Calculated properties

| formula | symmetry | case | functional | remark | result | lab value |
|---|---|---|---|---|---|---|
| orthorhombic ZrW3Si4 | Pmm2 | uniaxial strain ε = +0.5% along [010] | PBE | - | density of states within about 0.2 eV of the Fermi level 0.435 states/eV per atom | - |
| cubic BiSe | Fm-3m | at 2 GPa | PBE+D4 | - | density of states within about 0.2 eV of the Fermi level 0.709 states/eV per atom; mean Fermi velocity 10.15 10⁵ m/s | - |
| Cs2RhCl3I3 | R3m | - | PW91 | - | density of states within about 0.2 eV of the Fermi level 1.000 states/eV per atom; spin polarisation near the Fermi level -64.25 %; largest spin moment on one atom 0.413 μB | - |
| Mg3Sn | P63/mmc | - | PBE | - | density of states within about 0.2 eV of the Fermi level 0.454 states/eV per atom | - |
| cubic Mn3Si | Pm-3m | fixed Ni3Si cell | PBE | - | density of states within about 0.2 eV of the Fermi level 0.977 states/eV per atom; spin polarisation near the Fermi level 62.21 %; largest spin moment on one atom 1.548 μB | unstrained Mn3Si (Fm-3m): ordered moment 0.19 μB (single crystal, for Mn, single-crystal neutron diffraction) |
| orthorhombic Si2NbTa2C5 | Imm2 | - | r2SCAN | - | density of states within about 0.2 eV of the Fermi level 0.189 states/eV per atom | - |
| hexagonal NbWS4 | P-6m2 | - | LDA | - | density of states within about 0.2 eV of the Fermi level 0.431 states/eV per atom | - |
| Ti3Se5S | - | freestanding sheet, +0.5% in-plane biaxial strain | revPBE | - | density of states within about 0.2 eV of the Fermi level 0.232 states/eV per atom | - |
| monoclinic TiMoSi2 | P21/m | uniaxial strain ε = -3.6% along [001] | LDA | - | density of states within about 0.2 eV of the Fermi level 0.438 states/eV per atom | - |
| Cu3Au-type Ni3Mn | - | - | r2SCAN | - | density of states within about 0.2 eV of the Fermi level 0.479 states/eV per atom; spin polarisation near the Fermi level -33.75 %; shear modulus (Hill average) 97.33 GPa; Young's modulus (Hill average) 249.2 GPa; elastic constant C11 261.9 GPa; elastic constant C12 152.5 GPa | - |
| tetragonal Ag6ZnAl | P4/mmm | fixed Ag6ZnIn cell | PBE | doubtful: the k-mesh, or the interpolation on it, may be too coarse | density of states within about 0.2 eV of the Fermi level 0.317 states/eV per atom | - |
| Cu | Fm-3m | +1.6% uniaxial strain along [110], other dimensions held | PBE | - | density of states within about 0.2 eV of the Fermi level 0.300 states/eV per atom; mean Fermi velocity 10.88 10⁵ m/s; energy relative to the unstrained cell 2.034 meV/atom; uniaxial stress, positive in tension 3.108 GPa | - |
| hexagonal TiS | P63/mmc | - | LDA | - | density of states within about 0.2 eV of the Fermi level 0.584 states/eV per atom | - |
| orthorhombic HfTi3N4 | Cmmm | [100], [010] shear strain component = +1.5% | PBEsol | - | density of states within about 0.2 eV of the Fermi level 0.399 states/eV per atom; energy relative to the unstrained cell 1.105 meV/atom; shear stress 2.354 GPa | - |
| YHfN2 | P4/mmm | - | PBEsol | - | density of states within about 0.2 eV of the Fermi level 0.206 states/eV per atom; mean Fermi velocity 9.375 10⁵ m/s | - |
| bct Sn | I4/mmm | - | LDA | - | density of states within about 0.2 eV of the Fermi level 0.506 states/eV per atom; mean Fermi velocity 15.63 10⁵ m/s | - |
| orthorhombic BaSrRu2O6 | Amm2 | +2.4% strain along the [100] axis, no transverse cell relaxation | PBEsol | - | density of states within about 0.2 eV of the Fermi level 0.680 states/eV per atom; energy relative to the unstrained cell 6.913 meV/atom; uniaxial stress, positive in tension 7.580 GPa | - |
| Pb3Si5 | P1 | on the lattice of Sn3Si5 | r2SCAN+rVV10 | - | density of states within about 0.2 eV of the Fermi level 0.428 states/eV per atom | - |
| orthorhombic Co2ZrSnH6 | Amm2 | FM | r2SCAN | - | density of states within about 0.2 eV of the Fermi level 0.159 states/eV per atom; spin polarisation near the Fermi level 38.14 % | - |
| CsCl-type AgLa | Pm-3m | (001) plane strained biaxially by +2% | PBEsol | - | density of states within about 0.2 eV of the Fermi level 1.043 states/eV per atom; mean Fermi velocity 4.785 10⁵ m/s; energy relative to the unstrained cell 0.273 meV/atom; mean in-plane stress, positive in tension 0.456 GPa | - |
| BaCaNb2O6 | P4/mmm | on the lattice of BaSrNb2O6 | PBE | - | density of states within about 0.2 eV of the Fermi level 0.262 states/eV per atom | - |
| trigonal InGaBiCl | P3m1 | fixed InGaSbCl cell | LDA | - | density of states within about 0.2 eV of the Fermi level 0.327 states/eV per atom | - |
| hexagonal Pd2RuIrGe2 | P-6m2 | - | LDA | - | density of states within about 0.2 eV of the Fermi level 0.725 states/eV per atom | - |
| Pb | Fm-3m | - | PBE | - | density of states within about 0.2 eV of the Fermi level 0.519 states/eV per atom; mean Fermi velocity 13.56 10⁵ m/s | - |